Simulation summary

Zn<sub>2</sub>PN<sub>3</sub> in Cmc2<sub>1</sub>, no. 36 | DD-RSH-CAM with spin-orbit coupling | calculated band gap: 4.9 eV [experiment: band gap = 3.8 eV (powder, 295 K, diffuse reflectance)]
GaAcO<sub>3</sub> in Pm-3m, no. 221 | HSE06 | calculated band gap: 4.9 eV
Pt<sub>7</sub>I<sub>8</sub>Br<sub>6</sub> in Cmce, no. 64 | HSE06 | calculated band gap: 0.5 eV
GaTlO<sub>2</sub> in Ima2, no. 46 | DD-RSH-CAM with spin-orbit coupling | calculated band gap: 3.4 eV